Calculations on CrPd9Ag2 (P4/mmm) (spins ferromagnetic) with TPSS (remark: doubtful) yield a total magnetic moment per atom of 0.26 μB/atom.
Calculations on Ir2CoPdSi2 (P3m1) (-1% biaxial strain in the (0001) plane) with r2SCAN+rVV10 yield an average volume per atom of 13.0 A^3/atom.
Calculations on Co2Al3 (P-3m1) with WC yield an electronic DOS in a window of about ±0.2 eV centered on the Fermi energy of 0.784 states/eV per atom.
Calculations on AgAuGa2Se4 (I-4) (+2.25% uniaxial strain along [100]) with SG4 yield an E_strain of 1.267 meV/atom and a uniaxial normal stress (compression negative) of 0.772 GPa.
Calculations on NiAu3In (I4mm) with PBEsol+DMFT yield a maximum long-time d-shell magnetic moment in the paramagnetic phase of 0.343 μB, a maximum short-time (τ = 0) d-shell moment of 1.007 μB and a m*/m_band of 1.788.
Calculations on CaFeOTe (P2_1/m) (+2% biaxial strain in the (001) plane, other dimensions held) with r2SCAN yield a mean nearest-neighbor separation of 2.319 Å, a shortest Ca–neighbor distance in the first coordination shell of 2.354 Å and a longest center-to-vertex distance in the Ca coordination polyhedron of 2.355 Å.
Calculations on In2Ga3As3Sb2 (R3m) (+0.75% uniaxial strain along [0001]) with PET-OMat-S+D3(BJ) (machine-learned potential) yield an E_strain of 0.456 meV/atom and a uniaxial normal stress (compression negative) of 0.687 GPa.
As measured, unstrained HgSe (zinc blende, F-43m) has a hole mass of 0.78 m_e. Calculations on cinnabar-type HgSe (+2.4% shear strain between [11-20] and [1-100]) with r2SCAN+D3(BJ) yield a hole effective mass (harmonic mean over directions) of 0.882 m₀, a median of the optical transition energies of 3.756 eV, an E_strain of 0.701 meV/atom and a shearing stress of 0.359 GPa.
Calculations on a sheet of SnMgSSe (+2.25% biaxial strain in its plane) with WC yield a conduction-band effective mass of 0.22 m₀.
Calculations on Sr2RuFeO6 (C2/m) (+0.5% uniaxial strain along [100]) with PBEsol+DMFT yield a maximum long-time d-shell magnetic moment in the paramagnetic phase of 4.600 μB and a maximum short-time (τ = 0) d-shell moment of 4.639 μB.
With LDA, we obtain for C28H16N2 (C2/c) (+1.2% shear strain between [010] and [001]) a calculated minimum direct band gap of 1.555 eV.
With PBEsol, we obtain for CrTi3P4 (P2/m) (remark: not the ground state) a total magnetic moment per atom of 0.25 μB/atom.
Experiment gives unstrained Nb5Si3 (I4/mcm) a volume of 16.03 Å³/atom (diffraction). Calculations on Nb5Si3 (I4/mcm) (+3% uniaxial strain along [100]) with PET-OMAD-S (machine-learned potential) yield an average volume per atom of 16.1 A^3/atom.
With PBEsol, we obtain for Cs2PbHgCl6 (I4/mmm) an average volume per atom of 32.1 A^3/atom.
Experimentally, unstrained Co0.25Pt0.75 (Pm-3m) has a saturation moment per atom of 0.61 μB. With AM05, we obtain for L12-ordered CoPt3 (+2% biaxial strain in the (110) plane, other dimensions held) a total magnetic moment per atom of 0.74 μB/atom.
Calculations on AlH3 (R-3c) (at 15 GPa) with PBEsol yield a ΔV/V of -20.42 %.